Computed values

- Re₂ScO₆ (P4₂/mnm): DFT-r2SCAN formation energy -2.20 eV per atom
- PdCsF₃ (P6₃/mmc): DFT-r2SCAN formation energy -2.05 eV per atom
- ReCr₄B₃ (I4/mcm): DFT-r2SCAN volume 9.8 Å^3/atom
- Y4MnS7 (Cm): DFT-r2SCAN maximum local moment m_max 4.35 Bohr magnetons, magnetic polarization J 0.00 T, energy advantage of parallel spin alignment over the best alternative arrangement -8 meV per magnetic atom
- AlNiLi₂O₄ (P2/m): r²SCAN+U density ρ 4.14 g/cm³, formation energy with respect to competing phases 13 meV per atom
- MgAgAs-type PdErSb: DFT-PBE (remark: 4f moments left out) total magnetic moment per atom 0.00 μB/atom
- FeVB₂O₆ (R3̄): DFT-PBE density ρ 4.07 g/cm³, formation energy with respect to competing phases 64 meV per atom, atomisation energy per atom 6.21 eV per atom, Fermi-level density of states 0.54 per eV per atom
- RbMnFeCl6 (Pmmm): r²SCAN+U+rVV10 formation energy -1.47 eV per atom
- VTiSb (P6₃/mmc): DFT-r2SCAN density ρ 6.87 g/cm³, formation energy with respect to competing phases 129 meV per atom, atomisation energy per atom 4.28 eV per atom, Fermi-level density of states 0.53 per eV per atom
- La₂PH₃ (P3̄m1): r²SCANh volume 16.3 Å^3/atom
- RbReF5 (P4/mmm): DFT-r2SCAN density ρ 4.61 g/cm³, formation energy with respect to competing phases 46 meV per atom, atomisation energy per atom 4.37 eV per atom
- CoV2O6 (I4/mmm): DFT-r2SCAN maximum local moment m_max 2.40 Bohr magnetons, magnetic polarization J 0.00 T, energy advantage of parallel spin alignment over the best alternative arrangement -30 meV per magnetic atom; vs observed: CoV2O6 (C2/m): ordered moment = 4.77 μB (for Co, including a large orbital part, at 4 K, by neutron diffraction, on a powder); CoV2O6 (P-1): saturation moment per atom = 0.3222 μB (powder, in a saturating field, 2 K, magnetisation isotherm)
- RbLiZn3O4 (Cm): r²SCANh calculated bandgap energy 3.17 eV
- Os₂YSi₂ (I4/mmm): r²SCAN+rVV10 total magnetic moment per atom 0.00 μB/atom
- KYCu2P2 (P63/mmc): DFT-HSE06 formation energy -0.85 eV per atom
- thallous hydroxide (P3m1): rev-vdW-DF2 volume 18.5 Å^3/atom
- Ba2AlTaO6 (Fm-3m): DFT-r2SCAN calculated bandgap energy 4.14 eV
- Mo₃TeSe₃ (R3̄): r²SCAN+rVV10 total magnetic moment per atom 0.00 μB/atom
- ThC₇ (C2/m): DFT-r2SCAN density ρ 6.02 g/cm³, formation energy with respect to competing phases 73 meV per atom, atomisation energy per atom 7.48 eV per atom, Fermi-level density of states 0.28 per eV per atom
- magnesium sulphide (P4₂/mnm): DFT-r2SCAN density ρ 1.98 g/cm³, formation energy with respect to competing phases 51 meV per atom, atomisation energy per atom 3.96 eV per atom; vs observed: MgS (Fm-3m): density = 2.66 g/cm³ (calculated from X-ray cell), cohesive energy = 739 kJ/mol (heats of formation)
- NaCuCd (Imma): DFT-r2SCAN density ρ 5.67 g/cm³, atomisation energy per atom 1.98 eV per atom, Fermi-level density of states 0.34 per eV per atom
- YbTaO4 (C2/c): DFT-HSE06 calculated minimum direct band gap 4.63 eV
- AuPt (P4/mmm): DFT-r2SCAN calculated bandgap energy 0.00 eV; vs observed: Au0.5Pt0.5 (alloy): band gap = 0 eV (metallic, no gap)
- Cs3Sb2Cl9 (R3m): r²SCAN+rVV10, under hydrostatic pressure bulk modulus K under hydrostatic loading 17 GPa